Calculations on Li₃Ti₈O₁₆ (P-4m2) (-1.5% uniaxial strain along [001]) with GFN1-xTB (tight binding) yield a computed VBM–CBM gap of 0.00 eV. With PET-MAD-S 1.6+D3(BJ) (machine-learned potential), we obtain for BiSbSeTe₂ (Cm) a V/N of 32.0 Å^3/atom. Calculations on ordered In₀.₅Al₀.₅Sb (P3m1) (+2.4% biaxial strain in the (0001) plane, other dimensions held) with HSE yield a computed minimum vertical band gap of 0.487 eV. With LDA (VWN), we obtain for WNb2C3 (P-3m1) (at 2.5 GPa) a DOS within ~0.2 eV of EF of 0.409 states/eV per atom. With GGA-PBEsol, we obtain for cubic ZrO₂ a V/N of 10.8 Å^3/atom. Measurements on it find a volume of 11.34 Å³/atom (diffraction). Calculations on kesterite-type Cu₂ZnSnS₄ (+1% biaxial strain in the (001) plane) with PBE+D3(BJ) yield a computed minimum vertical band gap of 0.161 eV. Calculations on PbSn₂ (P2) with PBE+D3 yield a V/N of 30.2 Å^3/atom. Calculations on orthorhombic NiGe (Pnma) with GGA-PBEsol yield a DOS within ~0.2 eV of EF of 0.289 states/eV per atom. With MACE-MPA-0 (machine-learned potential), we obtain for SrZn₂PAs (P3m1) a compression modulus of 62 GPa. With PBE+D3(BJ), we obtain for Bi2IBr (Cm) (+1.5% shear strain between [100] and [010]) a mean distance to the closest neighbouring atom of 3.011 Å, a shortest bond length from Bi to its first coordination sphere of 2.942 Å and a longest Bi bond length in the first coordination shell of 3.116 Å. With GFN1-xTB (tight binding), we obtain for a sheet of WSSe (+1.6% biaxial strain in its plane) (remark: without LO-TO splitting) a maximum zone-center phonon frequency (no LO-TO splitting) of 414 1/cm. With AM05, we obtain for Zr₅Al₂C₃ (R-3m) (+0.8% biaxial strain in the (11-20) plane) a computed VBM–CBM gap of 0.00 eV.